First-principles data

| compound | symmetry | system | method | remark | result | expt. |
|---|---|---|---|---|---|---|
| MoSSe | P-3m1, #164 | at 2 GPa | rev-vdW-DF2 | - | cell volume per atom 18.2 A^3/atom | - |
| Ni9Al3C | P4/mmm | +1.2% biaxial strain in the (001) plane | PET-OMat-S (machine-learned potential) | - | strain energy 2.218 meV per atom; half-trace of the in-plane stress tensor (compression negative) 2.650 GPa | - |
| InAlGe | P63/mmc | - | PBEsol | doubtful | electronic density of states near the Fermi level (within about 0.2 eV) 0.414 states/eV per atom | - |
| GeBrI | - | isolated sheet, +1% biaxial strain in its plane | HSE06@PBE | - | calculated bandgap 3.03 eV | - |
| MoTaV2S8 | P-6m2, #187 | +2.25% biaxial strain in the (0001) plane | PBEsol | - | electronic density of states near the Fermi level (within about 0.4 eV) 0.420 states/eV per atom; spin polarisation of the electronic states near the Fermi level -19.74 %; largest atomic spin magnetic moment 0.972 μ_B | - |
| Bi4Sb2Te5Se | P3m1, #156 | +1% biaxial strain in the (0001) plane | PBE+D3(BJ) | - | strain perpendicular to the (0001) plane -1.131 % | - |
| AlBN2 | Pmc21, #26 | - | PBEsol | - | lowest optical phonon frequency at Γ (imaginary shown as negative) 251.3 cm-1; mean clamped-ion dielectric constant 4.837; static refractive index n(0) averaged over directions 2.199 | - |
| Na4H3F | Pm-3m, #221 | -0.5% uniaxial strain along [110] | PBEsol | - | conduction-band effective mass 0.46 m0 | - |
| ScGe2GaTe5 | P3m1, #156 | - | r2SCAN | doubtful: it includes the strain energy of another functional's geometry | formation energy per atom -0.43 eV atom⁻¹ | - |
| BaMnO3 | R3m | - | PBE+U | - | cell volume per atom 13.5 A^3/atom | BaMnO3 (P63/mmc): volume 13.54 Å³/atom (diffraction) |
| merenskyite (PdTe2) | - | -2% biaxial strain in the (0001) plane | PBEsol | - | cell volume per atom 23.5 A^3/atom | unstrained PdTe2 (P-3m1): volume 23.90 Å³/atom (113 K, diffraction) |
| NbTiN2 | P4/mmm, #123 | +1.6% uniaxial strain along [001] | MACE-MPA-0 (machine-learned potential) | - | cell volume per atom 10.4 A^3/atom | - |
| PtTiSi | Pnma, #62 | +1% biaxial strain in the (010) plane | PET-MAD-S 1.6 (machine-learned potential) | - | strain energy 2.508 meV per atom; half-trace of the in-plane stress tensor (compression negative) 2.612 GPa | - |
| CrNiTe2 | P-3m1 | -3% uniaxial strain along [11-20] | PBEsol | - | unit-cell parameter a 3.936 angstrom; cell length c 5.692 angstrom; mass per unit volume 8.112 g cm⁻³; mean nearest-neighbour (NN) spacing 2.637 angstrom; shortest center-to-vertex distance in the Cr coordination polyhedron 2.686 angstrom; longest Cr–neighbour distance in the first coordination sphere 2.846 angstrom | - |
| ordered Ta0.5Nb0.5W | C2/m, #12 | C2/m order with 67% unlike pairs | LDA | - | electronic density of states near the Fermi level (within about 0.4 eV) 0.656 states/eV per atom | - |
| MoNbN2Br2 | P-6m2, #187 | - | r2SCAN | - | electronic density of states near the Fermi level (within about 0.2 eV) 0.777 states/eV per atom | - |
| ordered AlSb0.25As0.75 | P-43m, #215 | +3% uniaxial strain along [001] | GW (G0W0@PBE) | - | calculated bandgap 1.21 eV | - |
| α-PbO2-type SnO2 | Pbcn | - | r2SCAN | - | Debye temperature from elastic constants 526.0 K | SnO2 (rutile, P42/mnm): Debye temperature 563 K |
| NiPd2Ge2Si | P-4m2, #115 | - | SevenNet-l3i5 (machine-learned potential) | - | formation energy per atom -0.32 eV atom⁻¹ | - |
| O | P3221, #154 | - | r2SCAN+D3(BJ) | - | cell volume per atom 11.6 A^3/atom | - |
| GaP | R-3m, #166 | +2% biaxial strain in the (11-20) plane | PBEsol | without LO-TO splitting | highest Γ-point phonon frequency 437 cm-1 | unstrained GaP (zinc blende, F-43m): highest zone-centre phonon 367 cm⁻¹ (Raman spectroscopy) |
| PtFe | Imm2, #44 | +1.8% shear strain between [100] and [010] | MEAM (force field) | - | strain energy 1.260 meV per atom; τ 1.673 GPa | - |
| NbNaO3 | R3m, #160 | - | revPBE | - | cell volume per atom 13.0 A^3/atom | NbNaO3 (Pbcm): volume 11.89 Å³/atom (diffraction) |
| LaLiCs2Br6 | Fm-3m, #225 | on the lattice of Cs2LiLaCl6 | PBEsol | without LO-TO splitting | highest Γ-point phonon frequency 343 cm-1 | - |